PdSe2 (Pa-3) was studied in rev-vdW-DF2, where its DOS near EF (about ±0.4 eV) equals 0.565 states/eV per atom.

Within DFT (PBEsol), FeCoPt (No. 44) is found to have a unit cell dimension a of 2.632 Å, a unit-cell edge length b of 3.568 Å, a unit-cell parameter c of 7.940 Å, a crystallographic density Dx of 13.80 g/cm^3, a nearest-neighbor distance averaged over all atoms of 2.551 Å and a shortest Pt–neighbor distance in the first coordination shell of 2.591 Å.

Within DFT (PBEsol), Ga2O3 (P3121) (remark: doubtful) is found to have an orientationally averaged effective hole mass (harmonic average) of 1.808 m0.

ScTaO4 (No. 4) was studied in DFT (PBEsol), where its average distance from the Sc site to its 7 nearest neighbors equals 2.157 Å.

Within SevenNet-0 (machine-learned potential), AgCuAs2S2 (Pmn21) is found to have a volume per atom of 21.9 Å³/atom.

Within DFT (r2SCAN), PbHf2SiO8 (No. 6) is found to have a CBM effective mass of 0.48 m0.

GaN (No. 194) was studied in GW (G0W0@PBE), where its theoretical band gap equals 2.15 eV. Experimentally, GaN (phase not stated) has a band gap of 3.5 eV (300 K, direct, approximate).

monoclinic In2Ge2O7 was studied in PET-OMAD-S (machine-learned potential), where its volume per atom equals 13.0 Å³/atom. In the lab, it shows a volume of 12.73 Å³/atom (300 K, diffraction).

Within DFT (PBE), GaInBN3 (P3m1) is found to have a theoretical band gap of 0.76 eV.

Al2AsSb (No. 156) was studied in PBE+D3(BJ), where its orientationally averaged effective hole mass (harmonic average) equals 0.258 m0.

Within DFT (PBEsol), BaTiO3 (No. 38) is found to have a crystallographic density Dx of 6.058 g/cm^3, a nearest-neighbor distance averaged over all atoms of 2.067 Å, a unit cell dimension a of 3.956 Å, a unit-cell edge length b of 5.673 Å, a unit-cell parameter c of 5.696 Å and a minimum nearest-neighbour distance for Ti of 1.864 Å. Experiment gives it a = 3.981, b = 5.671, c = 5.69 Å (diffraction, on the paper's own axes). Experiment gives BaTiO3 (P4mm) a density of 6.08 g/cm³.

Within DFT-LDA, an atomically thin sheet of InSe is found to have an electron affinity of 4.46 eV.

Within PET-OMat-S (machine-learned potential), GeSi3O8 (No. 71) ([010]–[100] shear strain: +6.75%) is found to have a total energy per atom referenced to zero strain of 25.94 meV per atom and a shear stress of 14.55 GPa.

Within GFN1-xTB (tight binding), B3N2P (No. 44) ([001]–[100] shear strain: +4.5%) is found to have a softest optical mode frequency at q = 0 (negative if unstable) of 351.6 1/cm.

L12 Fe3Pt (Pm-3m) was studied in revPBE, where its volume per atom equals 13.4 Å³/atom. Experiment gives it a volume of 14.49 Å³/atom (diffraction).

Within DFT (r2SCAN), Th2N2Te (No. 139) is found to have a unit cell dimension a of 4.103 Å, a unit-cell parameter c of 13.18 Å, a crystallographic density Dx of 9.277 g/cm^3 and a nearest-neighbor distance averaged over all atoms of 2.600 Å. Measurements on it find a = 4.094, c = 13.014 Å (X-ray diffraction) and a density of 9.44 g/cm³ (U2N2Sb type, X-ray density, X-ray diffraction).

YHfNbAl (No. 25) was studied in DFT (PBEsol), where its DOS near EF (about ±0.2 eV) equals 1.235 states/eV per atom and its average Fermi velocity equals 2.692 10⁵ m/s.

Ga2AlP3 (No. 8) was studied in DFT (PBEsol), where its volume per atom equals 20.2 Å³/atom.

Within DFT (PBEsol), cubic diamond (C) (+3% (001) biaxial strain) is found to have a theoretical lowest direct bandgap of 4.798 eV. As measured, unstrained C (diamond, Fd-3m) has a smallest direct gap of 7.3 eV (Γ25'v to Γ15c).

Hf2ZrSnO8 (No. 121) was studied in optB88-vdW, where its orientationally averaged effective hole mass (harmonic average) equals 1.602 m0.

Within DFT (PBE), ZrSiC2 (No. 186) is found to have a formation energy of -0.04 eV/atom.

Nb2C (No. 164) (uniaxial ε_[11-20] = +1.5%, ε⊥ = 0) was studied in DFT (PBEsol), where its DOS near EF (about ±0.2 eV) equals 0.487 states/eV per atom.

Within HSEsol, an atomically thin sheet of SnGeO2 is found to have a theoretical lowest direct bandgap of 4.088 eV.

Within DFT (PBE), InCu7O4 (No. 12) ([001] axis strained uniaxially by -0.5%) is found to have a unit cell dimension a of 6.431 Å, a unit-cell edge length b of 6.067 Å, a unit-cell parameter c of 9.172 Å, a crystallographic density Dx of 5.863 g/cm^3, a nearest-neighbor distance averaged over all atoms of 1.908 Å and a shortest In–neighbor distance in the first coordination shell of 2.536 Å.